DFT results

| compound | space group | case | functional | remark | top zone-centre optical mode [1/cm] | measured |
|---|---|---|---|---|---|---|
| CaAuLi | Imm2 | at 6 GPa | DFT-PBEsol | without LO-TO splitting | 420 | - |
| Pb4CGe3 | P-4m2, No. 115 | - | HSE12 | without LO-TO splitting | 421 | - |
| ordered InSe0.5S0.5 | R3m, No. 160 | - | DFT-HSE06 | without LO-TO splitting | 231 | - |
| B2 rhodium aluminide | - | +2% (111) biaxial strain, out-of-plane dimension fixed | DFT-PBEsol | without LO-TO splitting | 283 | - |
| YCo2Si2 | I4/mmm | - | DFT-PBEsol | without LO-TO splitting | 416 | - |
| silver gallium telluride (AgGaTe2) | R3m, No. 160 | - | DFT-r2SCAN | without LO-TO splitting | 219 | - |
| ordered Co2Si0.5Ge0.5 | Imma, No. 74 | lattice fixed to that of Pd4SiGe | DFT-r2SCAN | doubtful; without LO-TO splitting | 399 | - |
| V-Pt compound VPt | P4/mmm, No. 123 | +4.5% isotropic strain within the (100) plane | HSE12s | without LO-TO splitting | 189 | - |
| magnesium iron nickel carbide MgFeNi2C | P4/mmm, No. 123 | ε = -1.5% along [100], all other strain components zero | DFT-r2SCAN | doubtful; without LO-TO splitting | 634 | - |
| CaC2 | P42/mnm | - | r²SCAN+rVV10 | without LO-TO splitting | 1949 | CaC2 (I4/mmm): highest zone-centre phonon 1864 cm⁻¹ (powder, Raman at room temperature) |
| ScBi2SbS6 | P1, No. 1 | +2.4% axial strain in the [001] direction | DFT-PBEsol | without LO-TO splitting | 331 | - |
| titanium aluminum carbide TiAlC2 | P4/mmm, No. 123 | lattice fixed to that of HfAlC2 | BEEF-vdW | without LO-TO splitting | 498 | - |